Simulation summary

## hexagonal cesium magnesium trichloride, (0001) biaxial strain, ε = -2.4%
DFT-PBE results
remark: without LO-TO splitting
highest optical phonon frequency at Γ: 364 cm⁻¹

## BaCuRuAs2 (space group I-4m2)
DFT (LDA) results
density of electronic states g(E) within roughly 0.4 eV on either side of the Fermi level: 0.750 states/eV per atom

## Li2Sn2O5 (space group Ccc2, no. 37), uniaxially strained by +1.5% along [010], zero transverse strain
DFT-PBEsol results
⟨dNN⟩: 1.942 Å
shortest Sn–neighbor distance in the first coordination shell: 1.914 Å
distance from tin to the furthest atom in its first coordination sphere: 2.007 Å

## GeS (germanium monosulfide) (space group P63mc, no. 186)
DFT (LDA) results
calculated Eg (direct): 0.863 eV
measured: GeS (Pnma): smallest direct gap 1.7 eV (single crystal, 20 K, photoreflectance)

## GeSnSe4, two-dimensional (2D) nanosheet
DFT-PBEsol results
lowest Γ-point phonon frequency excluding acoustic modes (imaginary reported as negative): 65.06 cm⁻¹

## Co2NiSi6 (space group I4/mmm, no. 139)
DFT-PBE results
density of electronic states g(E) within roughly 0.2 eV on either side of the Fermi level: 0.256 states/eV per atom

## In4TeSeS2 (space group P3m1, no. 156), (0001) biaxial strain, ε = +1.5%
hybrid DFT (HSE06) results
calculated Eg (direct): 0.760 eV

## Ga2InAsSb2 (space group P3m1)
r2SCAN+SOC results
remark: doubtful: it includes the strain energy of another functional's geometry
ΔEf: -0.23 eV atom⁻¹

## wurtzite silicon carbide, (0001) biaxial strain, ε = -1.5%
DFT-PBE results
strain energy: 9.132 meV atom⁻¹
mean in-plane stress (negative in compression): -9.355 GPa

## MgZn2O3 (space group P63mc, no. 186)
DFT-PBEsol results
total energy minus that of the P3m1 configuration in which 33% of pairs are unlike: 0.286 meV atom⁻¹

## SiGe (space group P63/mmc)
PET-OMAD-S (machine-learned potential) results
atomic volume: 17.6 Å^3/atom

## In2SSe2 (space group P-3m1), -2% biaxial strain in the (0001) plane
DFT (LDA) results
strain energy: 6.932 meV atom⁻¹
mean in-plane stress (negative in compression): -2.513 GPa

## ε-zirconium dihydride (space group I4/mmm, no. 139)
DFT (LDA) results
density of electronic states g(E) within roughly 0.2 eV on either side of the Fermi level: 0.216 states/eV per atom
average Fermi velocity: 4.325 10⁵ m/s

## WZ indium(III) arsenide
hybrid DFT (HSE06) results
calculated Eg (direct): 0.235 eV
measured: InAs (wurtzite, P63mc): band gap 0.44 eV (nanostructure, 300 K, polarized photocurrent spectroscopy)

## cubic Laves phase LuAl2
PW91 results
atomic volume: 19.3 Å^3/atom

## Ni3Cu3Sn2 (space group Pmm2)
DFT-PBEsol results
ΔEf: -0.12 eV atom⁻¹